crystal	space group	case	theory	remark	result	expt.
AlIn5PAs5	Pm	-	PBE0	-	theoretical smallest direct gap 1.434 eV	-
ReTe2	P-3m1	-	LDA	-	ΔEf 0.30 eV atom⁻¹	-
BiSb5Te6	P3m1	-	PET-OMAD-S+D3(BJ) (machine-learned potential)	-	VRH shear modulus G 20.98 GPa; E_VRH 55.06 GPa; single-crystal elastic constant C11 75.17 GPa; single-crystal elastic constant C12 28.42 GPa; single-crystal elastic constant C13 42.40 GPa; single-crystal elastic constant C33 62.32 GPa	-
GaVC2	P3m1	+2% biaxial strain in the (0001) plane, other dimensions held	PBE	-	theoretical bandgap 0.00 eV	-
MoSb2	Pnnm	-	PBEsol	-	V/N 22.8 A^3/atom	-
MgFeO3	R-3	+2% uniaxial strain along [0001], other dimensions held	PET-OMat-S (machine-learned potential)	-	strain energy 2.778 meV/atom; uniaxial stress (+ tensile, − compressive) 4.156 GPa	-
In4GaPSb4	Cm	-	PBE	-	V/N 32.9 A^3/atom	-
ordered CoGe0.4Si0.6	P4/mmm	-	rev-vdW-DF2	-	magnetic moment per atom 0.25 μB/atom	-
ScGe2SbTe5	P3m1	-	rev-vdW-DF2	-	effective mass of electrons 0.26 m_0	-
YNi4B	P6/mmm	-1.5% uniaxial strain along [11-20]	r2SCAN	-	density of states N(E) averaged over approximately EF ± 0.4 eV 0.522 states/eV per atom	-
NaCuO	I4/mmm	-	PBEsol	-	V/N 15.0 A^3/atom	volume 15.27 Å³/atom (diffraction)
B20 MnSi	P213	-	PBE	-	density of states N(E) averaged over approximately EF ± 0.2 eV 0.610 states/eV per atom; spin polarisation of the electronic states near the Fermi level -54.07 %; largest on-site spin moment 1.039 Bohr magnetons	ordered moment 0.4 μB (B20, for Mn, approximate, low-temperature helical phase)
Zr2TiSiO8	I-4m2	+2% biaxial strain in the (001) plane	PBE	-	theoretical smallest direct gap 3.516 eV	-
MnCl2	C2/m	+2.25% shear strain between [100] and [010]	rev-vdW-DF2	-	magnetic moment per atom 0.00 μB/atom	-
zinc-blende GaN	-	+2.4% biaxial strain in the (001) plane, other dimensions held	CHGNet 0.3.0 (machine-learned potential)	-	strain energy 15.24 meV/atom; average in-plane stress (tensile positive) 8.020 GPa	-
ordered Hg0.4Zn0.6O	R3m	-	SevenNet-l3i5 (machine-learned potential)	without LO-TO splitting	highest Γ-point phonon frequency 539 1/cm	-
YScTa2O8	P2	-1.6% biaxial strain in the (001) plane	PBEsol	doubtful	effective mass of electrons 1.53 m_0	-
Y2Co3Al9	Cmcm	-	PBE	-	V/N 15.8 A^3/atom	volume 15.83 Å³/atom (diffraction)
Sr2Fe2OS2F2	I4/mmm	spins ferromagnetic	LAK	-	density of states N(E) averaged over approximately EF ± 0.2 eV 0.212 states/eV per atom; spin polarisation of the electronic states near the Fermi level -100 %; largest on-site spin moment 3.578 Bohr magnetons	Sr2Fe2OS2F2 (I4/mmm): ordered moment 3.3 μB (for Fe, give or take 0.1, taking the structure to be a non-collinear two-k one, at 12 to 20 K, by neutron diffraction, on a powder)
LaNi2Si	R-3m	+2.25% shear strain between [0001] and [11-20]	r2SCAN	-	mean nearest-neighbour (NN) spacing 2.506 angstrom; shortest bond length from Si to its first coordination sphere 2.346 angstrom; first-shell Si bond distance (max.) 2.353 angstrom	-
Ti2Si2N4SO	Cm	-1.5% biaxial strain in the (001) plane	PBE	-	strain energy 6.043 meV/atom; average in-plane stress (tensile positive) -4.636 GPa	-
Y3Ru	Pnma	-2% biaxial strain in the (001) plane	PBEsol	-	cell length a 7.084 angstrom; cell parameter along the b axis 8.888 angstrom; unit cell dimension c 6.372 angstrom; ρ_calc 6.088 g/cm3; mean nearest-neighbour (NN) spacing 2.724 angstrom; shortest bond length from Y to its first coordination sphere 2.664 angstrom	Y3Ru (Pnma): a = 7.325, b = 9.256, c = 6.337 Å (single crystal, single-crystal X-ray diffraction, on the paper's own axes)
Cr3O	P-31c	+2.4% uniaxial strain along [0001]	CHGNet 0.3.0 (machine-learned potential)	-	V/N 10.1 A^3/atom	-
cubic BaTiO3	-	-	HSE03	-	theoretical smallest direct gap 2.978 eV	band gap 3.41 eV (thermal gap from high-temperature equilibrium conductivity (above 600 C), conductivity minimum vs PO2)